First-principles data

FeTlSe2 (space group C2/m, no. 12) by DFT-r2SCAN => largest atomic moment 3.28 μB, magnetisation 0.00 T; vs lab value: ordered moment = 2.1 μB (for Fe, moment perpendicular to chain)
GaNiV (space group P63/mmc, no. 194) by DFT-r2SCAN => largest atomic moment 1.53 μB, magnetisation 0.00 T, size of the spin polarisation at Fermi level 0.00 %, lead of parallel spins over the best other order -165 meV per magnetic atom
Co2B (space group I4/mcm, no. 140) by DFT-r2SCAN => largest atomic moment 1.43 μB, size of the spin polarisation at Fermi level 46 %, lead of parallel spins over the best other order 46 meV per magnetic atom; vs lab value: ordered moment = 0.76 μB (tetragonal I4/mcm, for Co, magnetization)
Cd4MnSeS4 (space group I-4) by r²SCAN+rVV10 (remark: the magnetic order is undecided) => largest atomic moment 4.21 μB, magnetisation 0.23 T, lead of parallel spins over the best other order -3 meV per magnetic atom
AlCo4Si3 (space group R3, no. 146) by DFT-r2SCAN (remark: the magnetic order is undecided) => largest atomic moment 0.61 μB, magnetisation 0.00 T, size of the spin polarisation at Fermi level 0.00 %, lead of parallel spins over the best other order -2 meV per magnetic atom
NiC2O4 (space group P21/c) by DFT-HSE06 => largest atomic moment 1.72 μB, magnetisation 0.00 T, lead of parallel spins over the best other order -16 meV per magnetic atom
VZr15O32 (space group P1, no. 1) by r²SCAN0 (remark: the magnetic order is undecided) => largest atomic moment 0.85 μB, magnetisation 0.02 T
W2VAlO8 (space group P2/c, no. 13) by r²SCAN+U (remark: the magnetic order is undecided) => largest atomic moment 1.52 μB, magnetisation 0.00 T, lead of parallel spins over the best other order -0.2 meV per magnetic atom
Zn3Mo3N (space group Fd-3m, no. 227) by r²SCANh => largest atomic moment 0.07 μB, magnetisation 0.04 T
Mn2CsP2 (space group I4/mmm, no. 139) by DFT-r2SCAN => largest atomic moment 3.50 μB, magnetisation 0.00 T, size of the spin polarisation at Fermi level 0.00 %, lead of parallel spins over the best other order -259 meV per magnetic atom; vs lab value: ordered moment = 2.94 μB (for Mn, at 3.5 K, by neutron diffraction, on a powder)
VCrO4-III by r²SCAN+U => largest atomic moment 2.38 μB, magnetisation 0.00 T, lead of parallel spins over the best other order -8 meV per magnetic atom; vs lab value: ordered moment = 2.1 μB (VCrO4 type, for Cr, neutron diffraction)
CrVP4O14 (space group P1, no. 1) by r²SCAN+U+rVV10 (remark: the magnetic order is undecided) => largest atomic moment 2.40 μB, magnetisation 0.14 T, lead of parallel spins over the best other order 1 meV per magnetic atom
Ga3Tm4Si (space group Pmm2, no. 25) by DFT-r2SCAN (remark: 4f moments left out; the magnetic order is undecided) => largest atomic moment 0.07 μB, magnetisation 0.06 T, size of the spin polarisation at Fermi level 1 %, lead of parallel spins over the best other order 3 meV per magnetic atom
Ce2BaO4 (space group Pnma, no. 62) by DFT-r2SCAN (remark: the magnetic order is undecided) => largest atomic moment 0.92 μB, magnetisation 0.19 T, size of the spin polarisation at Fermi level 92 %, lead of parallel spins over the best other order 0.0 meV per magnetic atom
Zn2PtMn (space group Fm-3m, no. 225) by DFT-r2SCAN => largest atomic moment 3.91 μB, magnetisation 0.81 T, size of the spin polarisation at Fermi level 2 %, lead of parallel spins over the best other order 124 meV per magnetic atom
Bi7WSb24S48 (space group Cm) by r²SCAN+rVV10 (remark: the magnetic order is undecided) => largest atomic moment 1.51 μB, magnetisation 0.02 T, lead of parallel spins over the best other order -1 meV per magnetic atom
Au2SnF8 (space group C2/m) by DFT-r2SCAN => largest atomic moment 0.51 μB, magnetisation 0.00 T, lead of parallel spins over the best other order -58 meV per magnetic atom
SnMnF4 (space group P-1, no. 2) by r²SCAN+U => largest atomic moment 4.25 μB, magnetisation 0.00 T, lead of parallel spins over the best other order -10 meV per magnetic atom
RhHg7Cs8H8F48 (space group Cm, no. 8) by DFT-r2SCAN (remark: the magnetic order is undecided) => largest atomic moment 0.84 μB, magnetisation 0.02 T, size of the spin polarisation at Fermi level 14 %, lead of parallel spins over the best other order 0.0 meV per magnetic atom
CoTiO3 (space group R-3) by DFT-r2SCAN => largest atomic moment 2.53 μB, magnetisation 0.00 T, lead of parallel spins over the best other order -5 meV per magnetic atom; vs lab value: ordered moment = 3.08 μB (for Co, at 1.5 K, by neutron diffraction, on a powder)
MoY2O5 (space group Pnma, no. 62) by r²SCAN+U (remark: the magnetic order is undecided) => largest atomic moment 1.19 μB, magnetisation 0.26 T, lead of parallel spins over the best other order -1 meV per magnetic atom
AlMg2Tm3 (space group P4/mmm, no. 123) by DFT-r2SCAN (remark: 4f moments left out; the magnetic order is undecided) => largest atomic moment 0.11 μB, magnetisation 0.03 T, size of the spin polarisation at Fermi level 3 %, lead of parallel spins over the best other order 3 meV per magnetic atom
FeCoSn4 (space group I422) by DFT-r2SCAN => largest atomic moment 2.53 μB, magnetisation 0.00 T, size of the spin polarisation at Fermi level 0.00 %, lead of parallel spins over the best other order -7 meV per magnetic atom
Sn3MnGe8Te12 (space group Cm, no. 8) by r²SCAN+rVV10 (remark: the magnetic order is undecided) => largest atomic moment 4.45 μB, magnetisation 0.00 T, lead of parallel spins over the best other order -1 meV per magnetic atom
Ga3Co8Fe4Si (space group Pm-3m, no. 221) by DFT-r2SCAN => largest atomic moment 3.01 μB, magnetisation 1.36 T, size of the spin polarisation at Fermi level 65 %, lead of parallel spins over the best other order 126 meV per magnetic atom
Co4Y3 (space group Immm, no. 71) by DFT-r2SCAN => largest atomic moment 1.55 μB, magnetisation 0.00 T, size of the spin polarisation at Fermi level 0.00 %, lead of parallel spins over the best other order -49 meV per magnetic atom
Co4RuGa (space group C2/m) by DFT-r2SCAN => largest atomic moment 1.99 μB, magnetisation 1.42 T, size of the spin polarisation at Fermi level 62 %, lead of parallel spins over the best other order 49 meV per magnetic atom
Ni2CdTeO6 (space group R3, no. 146) by DFT-r2SCAN => largest atomic moment 1.62 μB, magnetisation 0.00 T, lead of parallel spins over the best other order -50 meV per magnetic atom
Y8MnSc23O48 (space group P1) by DFT-r2SCAN (remark: the magnetic order is undecided) => largest atomic moment 3.29 μB, magnetisation 0.05 T, lead of parallel spins over the best other order 0.0 meV per magnetic atom
NiAs-type FeSb by DFT-r2SCAN => largest atomic moment 2.51 μB, magnetisation 0.00 T, size of the spin polarisation at Fermi level 0.00 %, lead of parallel spins over the best other order -65 meV per magnetic atom
YScSb (space group P4/nmm) by DFT-r2SCAN (remark: the magnetic order is undecided) => largest atomic moment 0.30 μB, magnetisation 0.05 T, size of the spin polarisation at Fermi level 24 %, lead of parallel spins over the best other order 1 meV per magnetic atom
Pd3Ag (space group I4/mmm) by DFT-r2SCAN (remark: the magnetic order is undecided) => largest atomic moment 0.28 μB, magnetisation 0.13 T, size of the spin polarisation at Fermi level 39 %, lead of parallel spins over the best other order 4 meV per magnetic atom